PBE0@PBE gives Zn2SnSiO6 (R3) a computed minimum direct band gap of 5.177 eV.
PET-OMat-S (machine-learned potential) gives MnFe4Pd2Ni3 (P4mm) (ε_[100] = +1.5%, uniaxial) an average volume per atom of 12.5 Å³/atom.
CHGNet 0.3.0 (machine-learned potential) predicts that TeMoO6 (P4/mbm) has an average volume per atom of 13.7 Å³/atom.
GGA-PBE gives TiZr2TaSi4 (Pmm2) (ε_[010] = +1.6%, uniaxial) a unit cell dimension a of 3.725 Å, a b of 7.724 Å, a lattice constant c of 4.647 Å, a ρ_calc of 6.503 g/cm3, a mean nearest-neighbour distance of 2.648 Å and a d_min(Si–first shell) of 2.598 Å.
GGA-PBE gives TeO3 (tellurium trioxide) (R-3c) (external pressure of 15 GPa) a relative volume variation of -11.96 %.
HSE06@PBE predicts that a freestanding sheet of BiSbTe3 (under an in-plane biaxial strain of -1.5%) has a CBM depth below vacuum of 3.82 eV.
vdW-DF-cx predicts that SnWO5 (I4mm) has an average volume per atom of 19.0 Å³/atom.
GGA-PBEsol gives Mg3Cd (Pm-3m) (ε_[001] = +2.4%, uniaxial) a DOS within ~0.2 eV of EF of 0.414 states/eV per atom, a Fermi velocity averaged over the Fermi surface of 10.33 10⁵ m/s, a strain energy per atom of 1.680 meV/atom and a uniaxial tensile stress (negative in compression) of 0.795 GPa.
EAM (force field) predicts that MgCu2 Laves phase (external pressure of 5 GPa) (remark: without LO-TO splitting) has a maximum zone-center phonon frequency (no LO-TO splitting) of 313 cm^-1.
PET-OMat-S (machine-learned potential) gives Rb2Na2PCl (R-3m) an average volume per atom of 39.6 Å³/atom.
rVV10 predicts that SiGe5P8 (Pm) (remark: doubtful: it includes the strain energy of another functional's geometry) has an E_form of 0.24 eV/atom.
GFN1-xTB (tight binding) predicts that Ga2Al2PAs3 (P-4m2) (ε_biax = +1% in the (001) plane, all other strains zero) has a strain energy per atom of 1.925 meV/atom and an average in-plane stress (σxx + σyy)/2 (tensile > 0) of 1.246 GPa.
GGA-PBEsol predicts that Ba2TiSnO6 (Fm-3m) (external pressure of 8 GPa) (remark: without LO-TO splitting) has a maximum zone-center phonon frequency (no LO-TO splitting) of 802 cm^-1.
MS2 gives SiO2 (silica) (P6_422) ((0001) in-plane biaxial strain of +4.5%) an electron band mass of 0.50 mₑ. When SiO2 (amorphous) is measured, the electron mass is 0.5 m_e (film, tunnelling effective mass, thermally grown thin oxide, Fowler-Nordheim tunnelling).
GGA-PBEsol gives InGaO3 II an average volume per atom of 11.5 Å³/atom. Experimentally, it has a volume of 11.42 Å³/atom (diffraction).
DFT-LDA gives Mo2CoS4 (C2/m) ((010) in-plane biaxial strain of -1%) a DOS within ~0.2 eV of EF of 0.559 states/eV per atom.
AM05 gives SnFCl (P4/nmm) a lowest zone-center optical phonon frequency (negative if imaginary) of 34.13 cm^-1.
MEAM (force field) predicts that fct iron platinum ((001) in-plane biaxial strain of +1.5%) has an average volume per atom of 13.4 Å³/atom. As measured, unstrained FePt (P4/mmm) has a volume of 13.70 Å³/atom (diffraction).
DFT-LDA predicts that MgGeO3 (magnesium metagermanate) (I4/mcm) (external pressure of 10 GPa) (remark: doubtful) has a hole conductivity effective mass (directional harmonic mean) of 2.114 mₑ.
r2SCAN+SOC gives Li2Sr6SbAsO12 (R-3) an electron band mass of 0.45 mₑ.
PBE+D3(BJ) gives MoSeS (molybdenum sulfide selenide) (P-3m1) an electron band mass of 0.63 mₑ.
GGA-PBE gives ScVBC (Pmmn) a magnetization M of 0.00 μB per atom.
GGA-PBEsol gives AuNbP2 (R-3m) (lattice fixed to that of AgNbP2) a mean nearest-neighbour distance of 2.596 Å and a mean bond length between the Au site and its 12 nearest neighbours of 2.946 Å.
LDA (VWN) gives TiVN2 (Pmm2) ((010) in-plane biaxial strain of -1%) a DOS within ~0.2 eV of EF of 0.769 states/eV per atom and a Fermi velocity averaged over the Fermi surface of 2.198 10⁵ m/s.
MACE-MPA-0 (machine-learned potential) gives AgNiCuAl (P4mm) an elastic stiffness coefficient c44 of 74.80 GPa, a Poisson's ratio (Voigt–Reuss–Hill average) of 0.343, a longitudinal sound velocity vl (polycrystalline) of 4.614 km/s, a transverse elastic wave velocity in the polycrystal of 2.258 km/s and a θD from the mean sound velocity of 316.6 K.
DFT-LDA predicts that Ge3Si5 (Cm) (external pressure of 6 GPa) has an average volume per atom of 19.4 Å³/atom.
WC predicts that alpha-ferric oxide (ISPIN = 1) has a DOS within ~0.4 eV of EF of 1.275 states/eV per atom.
PET-OMat-S (machine-learned potential) predicts that MnFeAlAs (P2_1) has a B0 of 117 GPa.
GGA-PBEsol gives HfMo5N6 (P-31m) (remark: doubtful: it includes the strain energy of another functional's geometry) an E_form of -0.98 eV/atom.
PET-OMAD-S (machine-learned potential) gives HfSi3O8 (P2/m) an average volume per atom of 8.9 Å³/atom.
r2SCAN+rVV10 gives HfSi4C3Ge2 (R3m) an average volume per atom of 13.9 Å³/atom.
PET-OMat-S (machine-learned potential) gives HfWNb2Si4 (Pm) an average volume per atom of 15.6 Å³/atom.